* chalcopyrite AgGaSe2 (I-42d): r2SCAN+D3(BJ)-ATM calculated widest DOS gap near the Fermi level E_F 0.877 eV, calculated electronic gap between occupied and empty levels 0.877 eV; vs expt.: band gap 1.8 eV (chalcopyrite, 298 K, direct)
* CaH4SeO6 (C2/c): DFT-HSE06 calculated widest DOS gap near the Fermi level E_F 6.264 eV, calculated electronic gap between occupied and empty levels 6.264 eV
* Nb (Cccm), (001) surface, 14.4 Å film: DFT-r2SCAN workfunction 4.58 eV; vs expt.: Nb (bcc, Im-3m): work function 4.02 eV (single crystal, (001) face)
* In2TeSe (P-3m1, No. 164), sheet, 1 monolayer: rev-vdW-DF2 (remark: doubtful) E_vac − E_VBM 5.50 eV
* La2ScRh4Ge3 (C222, No. 21), Bi dopant on a Ge site (8-fold site), 1/9 substitution: DFT-HSE06 (remark: doubtful: it includes the strain energy of another functional's geometry) substitutional energy 0.41 eV
* HfSe (I4_1md, No. 109), Pb dopant on a Hf site, 1/18 substitution: mBEEF (remark: doubtful: it includes the strain energy of another functional's geometry) substitutional energy 3.77 eV
* SrScCuSeTe2 (Cmcm, No. 63), (110) surface, 11.9 Å thick layer: TM E_vac − E_VBM 4.66 eV
* Sr2In7Ge (P-4m2): SG4 mean density of states in a window of roughly ±0.4 eV centred on E_F 0.355 states/eV per atom
* Sc2SbBi (Pbcm), (010) surface, 10.8 Å film: sX-LDA (remark: doubtful: this k-mesh is coarse for a metal) workfunction 4.85 eV
* WIr8 (I4/mmm), (001) surface, 3.8 Å film: DFT-PBEsol workfunction 5.61 eV
* kesterite Cu2ZnGeS4 (I-4): DFT-HSE06 calculated widest DOS gap near the Fermi level E_F 1.997 eV, calculated electronic gap between occupied and empty levels 1.997 eV; vs expt.: band gap 2.25 eV (single crystal, spectroscopic ellipsometry at room temperature)
* Pd7SnP2Te2 (I4/mmm, No. 139), Sb dopant on a Te site, 1/4 substitution: AM05 (remark: doubtful: it includes the strain energy of another functional's geometry) substitutional energy 0.12 eV
* SrGaSi (P-6m2, No. 187), (11-20) surface, 4.2 Å thick layer: DFT-r2SCAN surface energy per unit area 0.93 J/m2
* MgPt2Ga (I4/mmm, No. 139), Zn dopant on a Mg site, 1/8 substitution: DFT-HSE06 substitutional energy 0.68 eV
* ScInGaAlO6 (R3, No. 146): DFT (LDA) calculated band gap E_g 2.67 eV
* BaSrTlInI6 (R3): DFT-r2SCAN average volume per atom 50.0 Å³/atom
* Sr2MnO3F (P4/nmm, No. 129), (100) surface, 3.8 Å thick layer: DFT-PBEsol (remark: not the ground state) total magnetic moment per atom 0.57 Bohr magnetons per atom
* AgCu2PS4 (Pmn2_1, No. 31), Ca dopant on an Ag site, 1/4 substitution: MACE-MPA-0 (machine-learned potential) substitutional energy -2.98 eV
* MgV2O4 (P3m1): vdW-DF-cx mean density of states in a window of roughly ±0.4 eV centred on E_F 0.568 states/eV per atom, spin polarisation near the Fermi level 84.59 %, largest local spin magnetic moment μ_spin 1.906 Bohr magnetons; vs expt.: MgV2O4 (tetragonally distorted spinel, I-4m2): ordered moment 0.47 μB (for V, neutron diffraction)
* MgLaCu2Al (I-4m2, No. 119), (100) surface, 4.1 Å thick layer: DFT-r2SCAN (remark: doubtful) mean density of states in a window of roughly ±0.2 eV centred on E_F 0.908 states/eV per atom
* FeCoNi3Pt3 (C2/m, No. 12): DFT-r2SCAN polycrystalline longitudinal sound velocity 5.062 km/s, isotropic aggregate V_S 2.721 km/s, θ_D from the mean sound velocity 386.0 K
* Ta2Nb2W7Mo (P3m1, No. 156): DFT-r2SCAN mean density of states in a window of roughly ±0.4 eV centred on E_F 0.460 states/eV per atom
* Rh3Ga4 (R-3m, No. 166), Au dopant on a Rh site (14-fold site), 1/12 substitution: DFT-HSE06 substitutional energy 1.45 eV
* Ge2SeTe (Cm, No. 8), (010) surface, 8.1 Å thick layer: DFT-HSE06 calculated band gap E_g 1.20 eV